DFT results

| compound | symmetry | case | method | remark | result | expt. |
|---|---|---|---|---|---|---|
| tetragonal Ba₃Si₄ | No. 136 | Baᵢ⁰ defect, barium-rich, 28 atoms/cell | PET-MAD-S 1.6 (machine-learned potential) | - | formation energy 2.1 eV | - |
| In3P2As | Imm2 | (010) surface, 19.2 Å film | PBE+D3(BJ) | - | electron affinity (EA) 4.4 eV | - |
| orthorhombic BiSbO₄ | No. 65 | (010) slab, t_film = 14.9 Å | PBE+D4 | - | calculated minimum vertical band gap 1.440 eV | - |
| rock-salt InN | - | - | SevenNet-0 (machine-learned potential) | - | ΔEf 0.2 eV per atom | InN (P63mc): formation enthalpy = -4.1 kcal/mol (298.15 K) |
| altaite (PbTe) | - | As_Te defect, site fraction 1/16 | SCAN | doubtful: it includes the strain energy of another functional's geometry | energy of substitution 1.3 eV | - |
| β-AlH₃ | - | V_Al⁰ defect, periodic cell with 64 atoms | DFT-PBE | doubtful | net μ_spin per cell 1 μ_B | - |
| orthorhombic MgSn₂O₅ | No. 63 | - | MACE-MPA-0 (machine-learned potential) | - | ΔEf -2.1 eV per atom | - |
| orthorhombic HfNb₃O₈ | No. 47 | - | DFT-PBE | doubtful: it includes the strain energy of another functional's geometry | ΔEf -2.7 eV per atom | - |
| rock-salt ZnO | - | - | DFT-r2SCAN | - | polycrystalline shear modulus in the Voigt-Reuss-Hill approximation 74.52 GPa; E_VRH 198.1 GPa; elastic tensor component C11 261.8 GPa; elastic tensor component C12 158.7 GPa; elastic tensor component C44 95.39 GPa; ν (Hill average) 0.329 | ZnO (P63mc): shear modulus = 45.5 GPa (298 K, isotropic average from single-crystal elastic constants), Young's modulus = 120 GPa (303 K), Poisson's ratio = 0.35 |
| cubic Y₃BiCl₁₂ | No. 229 | - | DFT-r2SCAN | - | electron band mass 0.52 m_e | - |
| orthorhombic Li₂PdO₂ | No. 71 | - | DFT-PBE | - | volume 11 Å^3/atom | volume = 10.41 Å³/atom (diffraction) |
| tetragonal TaRu₂Al | No. 123 | (110) slab, t_film = 8.8 Å | DFT-r2SCAN | - | electron work function 4.7 eV | - |
| trigonal In₃Ga₃P₄As₂ | No. 156 | - | DFT-PBE | - | unit-cell edge length a 4.094 Å; lattice constant c 20.33 Å | - |
| orthorhombic Ga₄Al₂P₃N₃ | No. 21 | - | DFT-r2SCAN | doubtful | orientationally averaged effective hole mass (harmonic average) 0.531 m_e | - |
| C49 HfSi₂ | No. 63 | V_Si⁰ defect (next to 6 Hf and 2 Si), periodic cell with 30 atoms | optB86b-vdW | - | DOS within ~0.4 eV of EF 0.241 states/eV per atom | - |
| orthorhombic Au₂AgSn | No. 63 | (001) slab, t_film = 7.4 Å | DFT-PBEsol | - | calculated VBM–CBM gap 0.0 eV | - |
| hexagonal Lu₂O₃ | - | (0001) slab, t_film = 11.5 Å | DFT-PBE | - | electron affinity (EA) 2.8 eV | Lu2O3 (Ia-3): electron affinity = 2 eV |
| HgZnTe2 | P-4m2 | neutral Te vacancy, 32-atom cell | DFT-PBE | - | calculated largest energy gap near the Fermi level 0.692 eV; calculated occupied-unoccupied gap 0.692 eV | - |
| In5AlAs4P2 | Pmm2 | - | DFT-r2SCAN | - | density 5.028 g/cm^3; mean NN distance 2.536 Å; unit-cell edge length a 4.210 Å; lattice constant b 12.68 Å; lattice constant c 5.954 Å; average nearest-neighbor distance around P (CN = 4) 2.534 Å | - |
| L12 PdAu3 | Pm-3m | - | DFT-PBE | doubtful | DOS within ~0.4 eV of EF 0.359 states/eV per atom | - |
| chalcopyrite MgSiAs₂ | No. 122 | - | DFT-r2SCAN | - | ΔEf -0.4 eV per atom | - |
| wurtzite CdSe | - | (101̄0) slab, t_film = 11.2 Å | PBE+D4 | - | E_vac − E_VBM 5.7 eV | CdSe (P63mc): ionisation energy = 6.65 eV |
| orthorhombic In₃AlSb₃As | No. 47 | Cd_In defect (site 2 of 2), 16.7% Cd doping | SCAN | - | DOS within ~0.4 eV of EF 0.486 states/eV per atom | - |
| triclinic TiMo₆ | No. 2 | Cᵢ⁰ defect, periodic cell with 28 atoms | DFT-r2SCAN | - | maximum change in position of a host atom 0.357 Å | - |